First-principles data

delta-MoN (P63mc, No. 186), B(N) center (site 2 of 2), 1 in every 16 substituted by DFT (PBE) => a-axis length 5.762 angstrom, c 5.676 angstrom, ⟨dNN⟩ (dopant site, 6-fold coordination) 2.188 angstrom, relative change in volume per atom 0.611 %
TlGaSeTe (P-3m1) by PBE+D3(BJ) => a-axis length 4.065 angstrom, c 16.64 angstrom, density ρ 6.704 g/cc, avg. NN distance rNN 2.665 angstrom, average spacing between neighboring layers 8.319 angstrom
orthorhombic Sc3InN4 (Pmmm, No. 47), Cd(In) center, 1 in every 4 substituted by DFT (PBE) => a-axis length 3.242 angstrom, b 4.572 angstrom, c 6.457 angstrom, ⟨dNN⟩ (dopant site, 6-fold coordination) 2.377 angstrom, relative change in volume per atom 0.346 %
antifluorite K2PtCl6 by DFT (PBEsol) => a-axis length 9.712 angstrom [experiment: a = 9.76 Å (K2PtCl6 type)]
InGaN2 (P3m1), C substituting for N (site 3 of 6), 1 in 18 by DFT (PBEsol) => a-axis length 3.354 angstrom, c 16.57 angstrom, ⟨dNN⟩ (dopant site, 4-fold coordination) 2.053 angstrom, relative change in volume per atom 0.417 %
tetragonal Ga2NP (P-4m2, No. 115), S(N) center, 1 in every 8 substituted by DFT (PBE) => a-axis length 3.626 angstrom, c 5.051 angstrom, ⟨dNN⟩ (dopant site, 4-fold coordination) 2.474 angstrom, relative change in volume per atom 3.831 %
hexagonal Ca3VCAs2 (P-6m2, No. 187), Ta(V) center, 1 in every 4 substituted by DFT (PBEsol) => a-axis length 3.669 angstrom, c 13.06 angstrom, ⟨dNN⟩ (dopant site, 3-fold coordination) 2.134 angstrom, relative change in volume per atom 0.568 %
trigonal GeSi11 (P3m1, No. 156), P(Si) center (site 3 of 11), 1 in every 44 substituted by DFT (PBEsol) => a-axis length 3.848 angstrom, c 18.95 angstrom, ⟨dNN⟩ (dopant site, 4-fold coordination) 2.347 angstrom, relative change in volume per atom -0.434 %
orthorhombic GeSi5 (Pmma, No. 51), As(Si) center (site 2 of 5), 1 in every 40 substituted by DFT (PBEsol) => a-axis length 3.879 angstrom, b 3.890 angstrom, c 16.36 angstrom, ⟨dNN⟩ (dopant site, 4-fold coordination) 2.460 angstrom, relative change in volume per atom 0.080 %
trigonal In5GaN6 (P3m1, No. 156) by DFT (r2SCAN) => a-axis length 3.490 angstrom, c 16.99 angstrom
In2GaAs3 (Cm) by DFT (r2SCAN) => a-axis length 7.309 angstrom, b 12.64 angstrom, c 4.206 angstrom, density ρ 5.480 g/cc, avg. NN distance rNN 2.520 angstrom, mean bond length at the As site for 4-fold coordination 2.583 angstrom
cubic Ru (Fm-3m, No. 225) by DFT (PBE) => a-axis length 3.809 angstrom
Co2Ni2Cu, film, in (001) orientation,, around 12 Å in thickness, indices relative to the ordered structure's axes by DFT (PBEsol) => a-axis length 2.456 angstrom, b 3.470 angstrom, avg. NN distance rNN 2.405 angstrom, out-of-plane distance between the outermost atoms 11.03 angstrom
IrPtGeSi (Pmc21) by DFT (PBEsol) => a-axis length 3.617 angstrom, b 6.083 angstrom, c 5.493 angstrom
rhombohedral InSbSeTe2 (R3m, No. 160) by rev-vdW-DF2 => a-axis length 4.222 angstrom, c 29.29 angstrom, density ρ 6.289 g/cc, avg. NN distance rNN 2.949 angstrom, average spacing between neighboring layers 9.763 angstrom
rhombohedral Sc2InGaO6 (R3, No. 146), Cd(In) center, 1 in every 4 substituted by DFT (PBEsol) => a-axis length 5.277 angstrom, c 14.22 angstrom, ⟨dNN⟩ (dopant site, 6-fold coordination) 2.284 angstrom, relative change in volume per atom 0.429 %
trigonal InGa3Al2N6 (P3m1, No. 156), C(N) center (site 3 of 6), 1 in every 18 substituted by DFT (PBE) => a-axis length 3.237 angstrom, c 16.00 angstrom, ⟨dNN⟩ (dopant site, 4-fold coordination) 2.074 angstrom, relative change in volume per atom 0.382 %
rhombohedral NaBiS2 (R-3m, No. 166) by DFT (PBEsol) => a-axis length 4.014 angstrom, c 20.17 angstrom, density ρ 5.241 g/cc, avg. NN distance rNN 2.841 angstrom, shortest interatomic contact 2.819 angstrom
cubic CaMg3 (Fm-3m, No. 225), Cd(Mg) center (next to 8 Mg), 1 in every 24 substituted by DFT (r2SCAN) => a-axis length 7.429 angstrom, ⟨dNN⟩ (dopant site, 8-fold coordination) 3.188 angstrom, relative change in volume per atom -0.972 %
In2SeS (R3m), As substituting for S, 1 in 7 by PBE+D3(BJ) => a-axis length 3.989 angstrom, c 24.20 angstrom, ⟨dNN⟩ (dopant site, 3-fold coordination) 2.622 angstrom, relative change in volume per atom 0.010 %
monoclinic AlNbO4 (C2/m) by DFT (PBE) => a-axis length 12.25 angstrom, b 3.790 angstrom, c 6.535 angstrom, density ρ 4.228 g/cc, avg. NN distance rNN 1.874 angstrom, lattice angle β of the conventional cell 107.8 degrees [experiment: a = 12.156, b = 3.735, c = 6.489 Å (X-ray powder diffraction, on the paper's own axes)]
TiSi4C5 (R3m), Al substituting for Si (site 2 of 4), 1 in 16 by DFT (r2SCAN) => a-axis length 3.122 angstrom, c 38.95 angstrom, ⟨dNN⟩ (dopant site, 4-fold coordination) 1.994 angstrom, relative change in volume per atom 0.856 %
rhombohedral PbCdI4 (R-3m, No. 166), In(Pb) center, 1 in every 4 substituted by PBE+D3(BJ) => a-axis length 4.351 angstrom, c 41.78 angstrom, ⟨dNN⟩ (dopant site, 6-fold coordination) 3.144 angstrom, relative change in volume per atom -0.960 %
rock salt PbSe (Fm-3m, No. 225), Bi(Se) center, 1 in every 16 substituted by DFT (PBE) => a-axis length 6.239 angstrom, ⟨dNN⟩ (dopant site, 6-fold coordination) 3.197 angstrom, relative change in volume per atom 0.986 %